DFT results

When InTe in R3m is calculated with GLLB-SC, the calculated bandgap energy is 0.8 eV. Experiment gives InTe (tetragonal TlSe-type, I4/mcm) a band gap of 0.4 eV (77 K, scanning tunnelling spectroscopy). We ran DFT (LDA) on YSc2In2N5 in R3m and found that its calculated bandgap energy is 1.1 eV.